With r²SCAN, we obtain for ordered W$_{0.6}$Mo$_{0.4}$N in Cm, No. 8 a V/N of 10.2 Å³/atom.

In the lab, AgAl (R-3m) shows a volume of 17.18 Å³/atom (diffraction). Calculations on AgAl in R-3m (started as R-3m) with r²SCAN yield a V/N of 16.5 Å³/atom.

Calculations on ordered In$_{0.5}$Ga$_{0.5}$As in R$\bar{3}$m, No. 166 (+0.8% biaxial strain in the (0001) plane) with PET-OMat-S (machine-learned potential) yield a V/N of 21.7 Å³/atom.

Experimentally, LiI (Fm-3m) has a volume of 27.00 Å³/atom (diffraction). Calculations on lithium iodide (LiI) in Fm$\bar{3}$m, No. 225 with PET-OMat-S (machine-learned potential) yield a V/N of 27.2 Å³/atom.

Experiment gives SnO2 (P42/mnm) a volume of 11.92 Å³/atom (diffraction). Calculations on tetragonal rutile stannic oxide with r²SCAN yield a V/N of 12.1 Å³/atom.

With GGA-PBEsol, we obtain for ordered Sn$_{0.125}$Ge$_{0.875}$ in Amm2, No. 38 (-1% uniaxial strain along [100]) a V/N of 24.3 Å³/atom.

Experiment gives unstrained InP (F-43m) a volume of 25.41 Å³/atom (diffraction). With GGA-PBE, we obtain for ZB indium(III) phosphide (-1% biaxial strain in the (001) plane) a V/N of 26.3 Å³/atom.

With GGA-PBE, we obtain for TaBiBa$_2$O$_6$ in P4/mmm, No. 123 a V/N of 16.2 Å³/atom.

Calculations on Sn$_2$PbSrO$_6$ in I$\bar{4}$2m, No. 121 (+2% uniaxial strain along [001]) with GGA-PBE yield a V/N of 14.0 Å³/atom.

Calculations on ordered PbS$_{0.6}$Te$_{0.4}$ in I4/mmm, No. 139 (+0.75% biaxial strain in the (110) plane) with PET-MAD-S 1.6 (machine-learned potential) yield a V/N of 30.6 Å³/atom.

With PET-MAD-S 1.6 (machine-learned potential), we obtain for Nb$_2$TiN$_3$ in C2/m, No. 12 (Immm order) a V/N of 10.3 Å³/atom.

With GGA-PBEsol, we obtain for CrMo$_3$N$_4$ in C2/m, No. 12 a V/N of 9.4 Å³/atom.

Calculations on Ti$_2$CN in P4/mmm, No. 123 (-1.6% uniaxial strain along [100]) with GGA-PBE yield a V/N of 9.8 Å³/atom.

Calculations on W$_2$TaN$_3$ in P$\bar{6}$m2, No. 187 with DFT-LDA yield a V/N of 10.0 Å³/atom.

Calculations on SnSi$_5$Ge$_6$ in C2, No. 5 (-1% biaxial strain in the (010) plane) with GGA-PBE yield a V/N of 23.0 Å³/atom.

As measured, HfO2 (P21/c) has a volume of 11.53 Å³/atom (diffraction). With PBE+rVV10L, we obtain for monoclinic hafnium dioxide in P2$_1$/c, No. 14 a V/N of 11.6 Å³/atom.

Experiment gives MnSnO3 (R-3) a volume of 12.02 Å³/atom (diffraction). With rigid-ion Morse (force field), we obtain for ilmenite-type manganese metastannate a V/N of 12.2 Å³/atom.

Calculations on KAgCl2 in P4/mmm with vdW-DF yield a V/N of 28.4 Å³/atom.

With PBE+D3(BJ), we obtain for Cd$_2$Sb$_2$Te$_5$ in P$\bar{3}$m1, No. 164 (+2.25% uniaxial strain along [11-20]) a V/N of 29.5 Å³/atom.

Calculations on HfAl$_2$SrO$_6$ in P4/mmm, No. 123 with GGA-PBEsol yield a V/N of 10.0 Å³/atom.

With DFT-LDA, we obtain for SnPbS$_2$ in R$\bar{3}$m, No. 166 (+1.5% biaxial strain in the (11-20) plane) a V/N of 24.2 Å³/atom.

In the lab, SiC (P63mc) shows a volume of 10.36 Å³/atom (6-layer polytype, diffraction). With GGA-PBE, we obtain for 6H-carborundum in P6$_3$mc, No. 186 (started as P63mc) a V/N of 10.6 Å³/atom.

Calculations on ordered Hg$_{0.5}$Zn$_{0.5}$S in P3m1, No. 156 (+1% biaxial strain in the (10-10) plane) with PBE+D3(BJ) yield a V/N of 23.0 Å³/atom.

Calculations on half-Heusler ScNiBi in F-43m with GGA-PBE yield a V/N of 20.3 Å³/atom.